Computed values

| formula | space group | case | functional | remark | result | expt. |
|---|---|---|---|---|---|---|
| beta-MoB | Cmcm, No. 63 | biaxial ε_∥ = +0.8%, (001) plane | DFT (PBEsol) | - | average volume per atom 10.3 Å^3/atom | unstrained MoB (I41/amd): volume = 10.23 Å³/atom (diffraction) |
| post-perovskite CaPtO3 | - | - | r2SCAN meta-GGA | without LO-TO splitting | highest Γ-point phonon frequency 671 cm⁻¹ | - |